Simulation summary

CsBaSb in P4/nmm | r²SCAN+rVV10 | net magnetic moment: 0.0 μB per atom
U₂Os₂Ir intermetallic in Cmcm, orthorhombic | r²SCAN | net magnetic moment: 0.0 μB per atom
lead cadmium fluoride Pb₂CdF₆ in P-62m, hexagonal | optB86b-vdW | net magnetic moment: 0.0 μB per atom
dolomite-type SrSn(BO3)2 in R-3 | PBE | net magnetic moment: 0.0 μB per atom
CaOsSn₄ intermetallic in I4/mcm, tetragonal | r²SCAN | net magnetic moment: 0.0 μB per atom
ReBe₂ intermetallic in Fd-3m, cubic | r²SCAN | net magnetic moment: 0.0 μB per atom
strontium calcium tin oxide SrCa₂SnO in P4/mmm, tetragonal | r²SCAN | net magnetic moment: 0.0 μB per atom
cesium chromium bromide Cs₂CrBr₄ in I4/mmm, tetragonal | r²SCAN+U (remark: the magnetic order is undecided) | net magnetic moment: 0.6 μB per atom
NaTlO in P3m1 | r²SCAN | net magnetic moment: 0.0 μB per atom
silver fluoride AgF₂ in C2, monoclinic | r²SCAN | net magnetic moment: 0.0 μB per atom
bismuth nickel cobalt oxide Bi₄NiCoO₈ in Pba2, orthorhombic | r²SCAN+U | net magnetic moment: 0.0 μB per atom
YPtGa in P-62m | r²SCAN | net magnetic moment: 0.0 μB per atom
molybdenum cobalt boride MoCo₂B₄ in Immm, orthorhombic | PBE | net magnetic moment: 0.0 μB per atom
copper gold rhodium oxide CuAu₂RhO₄ in P2/m, monoclinic | r²SCAN | net magnetic moment: 0.0 μB per atom
antifluorite Ca₂Ge | r²SCAN | net magnetic moment: 0.0 μB per atom
La6OsCd2 in Immm | r²SCAN | net magnetic moment: 0.0 μB per atom
lithium manganese copper phosphide LiMn₂CuP₂ in P-4m2, tetragonal | HSE06 | net magnetic moment: 0.0 μB per atom
cobalt iron oxide CoFeO₃ in C2/m, monoclinic | r²SCAN+U | net magnetic moment: 0.2 μB per atom
silver oxide AgO in R-3, rhombohedral | r²SCAN | net magnetic moment: 0.0 μB per atom
SrPd2Hg in R-3m | r²SCAN | net magnetic moment: 0.0 μB per atom
CsCl-type VTc | r²SCAN | net magnetic moment: 0.0 μB per atom
barium beryllium hydride Ba₂BeH₆ in I-42m, tetragonal | r²SCAN | net magnetic moment: 0.0 μB per atom
VCoNi intermetallic in Imm2, orthorhombic | r²SCAN | net magnetic moment: 0.0 μB per atom
potassium iron fluoride KFe₂F₆ in P4/mmm, tetragonal | r²SCAN | net magnetic moment: 0.0 μB per atom
ClF in P21/c | r²SCAN+rVV10 | net magnetic moment: 0.0 μB per atom
BaGe₂S₅ in Cm, monoclinic | r²SCAN+rVV10 | net magnetic moment: 0.0 μB per atom
barium iron tantalum oxide Ba₂FeTaO₆ in P4/mmm, tetragonal | r²SCAN+U | net magnetic moment: 0.0 μB per atom
FeSc2S4 in Fd-3m | r²SCAN | net magnetic moment: 0.0 μB per atom
Sr₃Ag₂AuBi₃ intermetallic in P6₃/mmc, hexagonal | r²SCAN | net magnetic moment: 0.0 μB per atom
CrSiTe3 in R-3 | r²SCAN+rVV10 | net magnetic moment: 0.6 μB per atom [experimental value: saturation moment per atom = 0.56 μB (single crystal, 2 K, vibrating sample magnetometry)]
Ca₂SbCl in I4₁/amd, tetragonal | HSEsol | net magnetic moment: 0.0 μB per atom
CrAs₂O₇ in P2₁/c, monoclinic | r²SCAN+U | net magnetic moment: 0.2 μB per atom